First-principles data

cubic rubidium tantalate, lattice fixed to that of KTaO3 | PBEsol (remark: doubtful: two programs disagree under PBEsol) | static dielectric constant ε_0: 216; vs experiment: unstrained RbTaO3 (Pm-3m): static permittivity 1500 (300 K, LCR meter)
SrCuSn [P4/nmm] | r²SCAN+SOC | formation energy from the elements: -0.5 eV per atom